Simulation summary

ZrTiPd2Si4 in Pm, No. 6, (001) plane strained biaxially by +1.5%
functional: PET-OMat-S (machine-learned potential)
volume per atom: 15.9 Å³/atom

Ga2Al3PAs4 in Imm2
functional: DFT-r2SCAN
volume per atom: 22.3 Å³/atom

Ti8CdCu3 in C2/m, +2.4% uniaxial strain along [001]
functional: DFT-r2SCAN
volume per atom: 16.1 Å³/atom

Al3B2Sb3As2 in R3m, No. 160
functional: DFT-r2SCAN
volume per atom: 22.7 Å³/atom

EuSrTi2O6 in I-42m, at 4 GPa
functional: mBEEF
volume per atom: 11.7 Å³/atom

Sr2RhZn in R3m
functional: DFT-PBEsol
volume per atom: 31.3 Å³/atom

CrB-type ScSi in Cmcm, No. 63, P = 2 GPa
functional: DFT-PBEsol
volume per atom: 17.4 Å³/atom

Mn2CdGa in P4/mmm
functional: DFT (LDA)
volume per atom: 13.8 Å³/atom

Nb3Se4 in P63/m, No. 176
functional: PET-OMat-S (machine-learned potential)
volume per atom: 22.4 Å³/atom
measured: volume = 21.48 Å³/atom (diffraction)

Hf8Ni4As3P in Cm, No. 8, (001) plane strained biaxially by +1.5%
functional: DFT-r2SCAN
volume per atom: 17.1 Å³/atom

CoMn7 in Fm-3m, No. 225
functional: SevenNet-0 (machine-learned potential)
remark: not the ground state
volume per atom: 10.9 Å³/atom

TiCu2Al in P63/mmc, No. 194
functional: DFT-r2SCAN
volume per atom: 13.9 Å³/atom
measured: TiCu2Al (Fm-3m): volume = 13.66 Å³/atom (diffraction)

Nb2WAl12 in Cm, No. 8
functional: PET-OMat-S (machine-learned potential)
volume per atom: 16.8 Å³/atom

TiVN2 in R-3m, No. 166, +1.2% uniaxial deformation along [11-20]
functional: GFN1-xTB (tight binding)
volume per atom: 8.4 Å³/atom

Lu2TaNbO8 in P-1, No. 2
functional: DFT-r2SCAN
volume per atom: 11.9 Å³/atom

C2H6Zn in P21/c, No. 14, P = 4 GPa
functional: PET-MAD-S 1.6+D3(BJ) (machine-learned potential)
volume per atom: 7.6 Å³/atom

C7H4NiO2S7 in C2/c, No. 15, P = 1 GPa
functional: MACE-MPA-0+D3(BJ) (machine-learned potential)
volume per atom: 15.0 Å³/atom
measured: C7H4NiO2S7 (C2/c) at ambient pressure: volume = 15.38 Å³/atom (diffraction)

C6H4BrAsO2 in P1, No. 1, P = 2 GPa
functional: MACE-MPA-0+D3(BJ) (machine-learned potential)
volume per atom: 12.8 Å³/atom

CoPt2Cu5 in I4/mmm, No. 139
functional: EAM (force field)
volume per atom: 11.9 Å³/atom

Ta3W2CN4 in P3m1, No. 156
functional: r²SCAN+SOC
volume per atom: 10.6 Å³/atom

LiAg2TaSe4 in P-42m, No. 111
functional: WC
volume per atom: 29.2 Å³/atom

HfPd2In in P4/mmm, No. 123, +1.5% uniaxial deformation along [100]
functional: DFT (LDA)
volume per atom: 17.3 Å³/atom

VAu4 in C2/m, No. 12
functional: PET-OMat-S (machine-learned potential)
volume per atom: 17.1 Å³/atom

La3FeIn in Pm-3m, No. 221
functional: DFT-r2SCAN
volume per atom: 29.0 Å³/atom

C10H10F4N2Zn in P21/c
functional: rVV10
volume per atom: 9.6 Å³/atom

BeZnSiGeAs4 in C2, C2 order
functional: DFT-HSE06
volume per atom: 20.7 Å³/atom

MgZr3Ir2NiZn2 in Amm2, No. 38
functional: HSE03+SOC
volume per atom: 17.1 Å³/atom

TaMoW2 in Fm-3m
functional: DFT-r2SCAN
volume per atom: 16.3 Å³/atom

FeBiO4 in I41/a, at 6 GPa
functional: DFT-PBEsol
volume per atom: 11.8 Å³/atom

HfTiGe2O8 in Imm2, No. 44, (001) plane strained biaxially by -0.75%
functional: PET-OMat-S (machine-learned potential)
volume per atom: 10.7 Å³/atom

CS2 in Pbcn
functional: rVV10
volume per atom: 25.1 Å³/atom

MnPd2Al in P4/mmm, No. 123
functional: PET-OMat-S (machine-learned potential)
remark: not the ground state
volume per atom: 14.8 Å³/atom